DFT results

| formula | symmetry | case | method | remark | result | measured |
|---|---|---|---|---|---|---|
| symmetric Σ5 [001] tilt grain boundary on the (210) plane of CsCl-type NiAl containing Cl in place of Al | - | boundary loaded with 5.45 solute atoms per nm² | r²SCAN + Landauer transport | this method missed its lab check on pure metals' clean boundaries; may not be converged | specific resistance added to the clean boundary's 0.628 fΩ m²; specific resistance 1.44 fΩ m²; mean electron reflection probability 59.5 %; Landauer conductance per area 0.4117 ×10¹⁵ S/m² | - |
| Bi ad-cluster of 2 atoms on W(110) | - | most stable configuration found, no reaction with the surface | RPBE | the same calculation in r2SCAN+rVV10 missed its lab check | binding energy per atom against isolated adatoms (positive if bound) -0.07 eV; energy to detach one atom as an isolated adatom -0.13 eV; binding energy per atom against free atoms (positive if bound) 3.71 eV | - |
| Sc + Fe system (two neutral atoms in free space) | - | lowest state found, positive when the dipole vector (− to +) points toward Fe | scalar-relativistic r²SCAN | - | dipole moment (0.2 Å apart) 1.54 D; dipole moment (0.25 Å apart) -2.73 D; dipole moment (0.3 Å apart) -2.88 D; dipole moment (0.35 Å apart) -3.00 D; dipole moment (0.4 Å apart) 0.87 D; dipole moment (0.45 Å apart) 1.33 D | - |
| pristine Cu(111) compared to a-SiO2 with a surface OH density of 4.1 per nm² | - | initial uptake of MoCl5 after the inhibitor bis(dimethylamino)dimethylsilane (100 Pa; a layer with a one-molecule gap in each cell wherever it stays), p_precursor = 10 Pa | transition-state theory on rev-vdW-DF2//r²SCAN+rVV10 (no better than guessing on published processes) | this method missed its lab check on sticking probabilities; first steps on ideal surfaces, not a film's selectivity; one patch of a glass that a learned potential made; the slab has a lower form; this approach missed its lab check on selectivity | log10 of the uptake rate on Cu(111) over that on SiO2 (250 °C) 6.9 | - |
| methylated amorphous SiO2 as a model for SiOCH, with 2.8 Si–CH3 nm⁻² and 1.4 OH nm⁻² | - | reaction BuCCH → C6H9* + H* (by C-H scission, opening one of the surface's Si-O bonds; BuCCH = 1-hexyne), surface cell area 1.45 nm² | HSE06-D3(BJ)//r²SCAN+rVV10 | not checked against measurements; one patch of a glass that a learned potential made; the slab may have a lower form | reaction energy (from the separated reactants to the adsorbed products, with the surface annealed) -0.51 eV | - |
| Rh_Ta in a-Ta4N5 | - | average over sites | RPBE on r²SCAN geometries | not checked against measurements; a learned potential made the glass; some hops differ from the host atom's; sites were chosen for an easy hop of the host's atom | binding energy to a neighbouring Ta vacancy (positive if they attract) -0.65 eV; activation energy of the vacancy hop relative to Ta's own (barrier difference less binding) 0.21 eV | - |
| low-density non-crystalline InGaZnO4 (mass density 5.53 g/cm³) | - | In atom (neighbours O at 2.08, 2.09, 2.12, 2.14 and 2.19 Å; nearest metal Zn at 3.08 Å; 6.31 Å from the defect) at an O vacancy (charge +1; the missing O was bonded to 1 Ga and 2 Zn; nearest metals Ga at 1.8 Å, Zn at 1.9 Å, Zn at 2.2 Å, Zn at 3.2 Å and Zn at 3.5 Å) | LAK on r²SCAN geometries | not checked against measurements; a learned potential made the glass; the isotropic part lacks core polarization; this form is never the stable one in HSE06 | isotropic ¹¹⁵In hyperfine coupling 69.2 MHz; principal ¹¹⁵In hyperfine value (smallest in size) 65.5 MHz; principal ¹¹⁵In hyperfine value (middle in size) 65.9 MHz; principal ¹¹⁵In hyperfine value (largest in size) 76.2 MHz | - |
| BN | F-43m | Mg on B's site, charge -1, no free-carrier scattering, 1e20 defects/cm³ | r²SCAN + T-matrix and Boltzmann transport | this method missed its lab check on dopants that give free carriers; the defect's scattering is probably a little low | mean phonon-defect scattering rate (3 THz) 0.21 ns⁻¹; mean phonon-defect scattering rate (4 THz) 0.79 ns⁻¹; mean phonon-defect scattering rate (6 THz) 7.3 ns⁻¹; mean phonon-defect scattering rate (8 THz) 96 ns⁻¹; mean phonon-defect scattering rate (12 THz) 150 ns⁻¹; mean phonon-defect scattering rate (16 THz) 110 ns⁻¹ | - |
| Si-Sn bond breaking by HF(aq) in SiGeSn modeled as a Si(OH)3-SnH3 cluster | - | with 3 extra explicit water molecules and 1 M etchant, via an associative route | ωB97M-V/SMD//B3LYP-D4 | this method missed its lab check; the change with temperature is unreliable | Gibbs energy barrier at 80 °C (largest rise from the reactants or any minimum reached first) 63.2 kJ/mol; log10 of the Eyring rate per bond in s⁻¹ (80 °C, 1 mol/L of etchant) 3.5 | - |
| AlN(10-10), with one NH2 on each top Al and one H on each top N | - | band of the skeletal bend at N bonded to two C and Hf (mixed with the rock of CH3 bonded to C; antisymmetric Hf-N stretch of N bonded to two C and Hf; one mode per cell) at the reacting site after the step N-H* + Hf(NEtMe)4 → N-Hf(NEtMe)3* + HNEtMe, 0.9 nm² cell | rev-vdW-DF2 | not checked against measurements; the product may have lower forms | infrared intensity (per cell, field normal to the surface) 0.7 km/mol | - |
| amorphous Ta2O5 with 4.7 OH per nm² | - | tricarbonyl(trimethylenemethane)ruthenium adsorbed on a full inhibitor layer of ethanol (bound by EtOH + OH* → C2H5O* + H2O; 4.7 per nm²), less one molecule per cell,, 1.27 nm² cell | transition-state theory on r²SCAN+rVV10 | not checked against measurements; one patch of a glass that a learned potential made; the slab has a lower form; with estimated vibrations | Arrhenius activation energy of molecular desorption (250 °C) 0.54 eV; log10 of the prefactor of molecular desorption in s⁻¹ (250 °C) 17.6; log10 of the rate constant of molecular desorption in s⁻¹ (150 °C) 11.1; log10 of the rate constant of molecular desorption in s⁻¹ (250 °C) 12.4 | - |
| In-Ga-Zn oxide (amorphous, 3:2:1 metal atomic ratio) | - | In atom (bonded to 5 O; to 4 O without the defect; 3.53 Å from the defect) at interstitial H (charge -1; as H on metal; nearest metals Ga at 1.6 Å, In at 2.5 Å, In at 2.7 Å, Ga at 3.2 Å and Ga at 3.3 Å) | HSE06 on r²SCAN geometries | such values missed their lab check, which had only other elements; a learned potential made the glass; usually not the lowest form at this charge; includes a lasting rearrangement of the glass | quadrupole coupling C_Q of ¹¹⁵In 439 MHz | - |
| non-crystalline SiCN hydrogenated to 21 at.% H (cell formula Si46N32C26H28) | - | reaction Si-H + H2O → Si-OH + H2 of one molecule with one Si-H bond, at one 1.48 Å bond picked as typical, with the attacked Si bonded to 1 H, 1 N and 2 C, and the leaving H to 1 Si, before the molecule comes | r²SCAN+rVV10 | the glass is a bond-switching model | Bader charge of the attacked Si 2.78 e; Bader charge of the leaving H -0.66 e | - |
| hafnium dioxide (HfO2) | Pca2_1 | boron dopant on a hafnium site | HSE06 | - | distance from the B atom to its nearest neighbour, O (charge -1) 1.36 Å; displacement of the B atom from the lattice site (charge -1) 1.24 Å | - |
| otherwise hydrogen-terminated 4H-SiC(000-1) surface with steps one bilayer high | - | reaction C2H4(g) → C2H4* (addition to dangling bonds; one C atom bonds to each site) at an atom of a step's edge and a top atom bonded to it (bare Si and bare C), 2.62 nm² supercell | HSE06-D3(BJ)//r²SCAN+rVV10 | r2SCAN+rVV10 missed its lab check on barriers | activation barrier (from the adsorbed state) 0.10 eV; transition-state energy (relative to the separated reactants) -0.33 eV; reverse barrier 2.29 eV; overall barrier (largest rise from any state to a later one) 0.10 eV | - |
| (111)-oriented iridium with a clean surface | - | etch step O3(g) → O (on 1 Ir) + O2 (on 2 Ir) (O3 breaking its O-O bond), 1.02 nm² supercell | RPBE//r²SCAN+rVV10 | not checked against measurements | adsorption energy before reaction (negative if bound) -1.50 eV | - |
| Ga2O3 | C2/m | β-gallia-type structure, axes b < c < a, β = 104°, in tension along [101], other stresses relaxed | r²SCAN | - | transverse strain (perpendicular to the load and to [010], at 10.9% tensile strain) -3.5 %; transverse strain (perpendicular to the load and to [010], at 11.7% tensile strain) -3.5 %; transverse strain (perpendicular to the load and to [010], at 12.5% tensile strain) -3.4 % | - |
| c-boron monoarsenide | - | - | r²SCAN + Boltzmann transport (3- and 4-phonon and isotope scattering) | only informally compared with measurements | lattice thermal conductivity at 200 K 2630 W/(m K); lattice thermal conductivity at 300 K 1450 W/(m K); lattice thermal conductivity at 400 K 889 W/(m K); lattice thermal conductivity at 600 K 440 W/(m K) | thermal conductivity = 1320 W/(m K) (295 K) |
| single Ru adatom at a close-packed step of fcc Co(100) | - | - | transition-state theory on r²SCAN+rVV10 with RPBE's prefactor | this method missed its lab check on barriers; the adatom is metastable, as it's lower once it enters or rearranges the surface | rate per path of hopping on the terrace (25 °C) 0.25 s⁻¹; rate per path of hopping on the terrace (100 °C) 100 s⁻¹; rate per path of hopping on the terrace (250 °C) 100000 s⁻¹; rate per path of hopping on the terrace (400 °C) 4.5e+06 s⁻¹ | - |
| Al3Nb | I4/mmm | randomly placed Nb vacancies, D022 structure, 12.0 per 100 lattice sites, or 48% of the Nb sites | PBEsol | a cell changed shape, which a film might not allow | density of states at the Fermi level 0.37 states/(eV atom) | - |
| otherwise bare Si(001)-(2×1) strained −1.5% in plane | - | reaction SiH2Cl* → SiHCl* + H* (decomposition of an adsorbed fragment; the group's H moves to a surface Si atom that is three or more bonds from its site, and its Si atom bonds to a surface Si atom that is two bonds from its site) at the two atoms of one dimer (Si-SiH2Cl and Si-Cl), 2.29 nm² supercell | RPBE//r²SCAN+rVV10 | not checked against measurements | reaction energy -0.67 eV | - |
| tetragonal perovskite lead titanium oxide | - | ruthenium dopant on a titanium site, atoms exchanged with reservoirs of the pure elements | rev-vdW-DF2 with HSE06 band edges | not checked against measurements | formation energy with Fermi level in mid gap 7.42 eV; most stable charge with Fermi level in mid gap 0.00 e | - |
| the product complex of the gas-phase protolysis MoOF4 + HCl → MoOClF3 + HF | - | singlet | PW6B95-D3(BJ)//ωB97X-D3(BJ) | not checked against measurements | enthalpy at 298 K relative to the separated reactants -11.9 kJ/mol | - |
| orthorhombic Pca2₁ Hf0.5Zr0.5O2 | - | (111) film, -3% biaxial strain, Hf16Zr16O64 SQS cell, single domain, axis 1 = long axis, axis 3 ∥ P (fluorite reference) | r²SCAN+rVV10 | - | clamped-ion piezoelectric constant e33 0.65 C/m²; internal-strain part of the piezoelectric constant e33 -3.00 C/m²; clamped-ion elastic constant C33 472 GPa | - |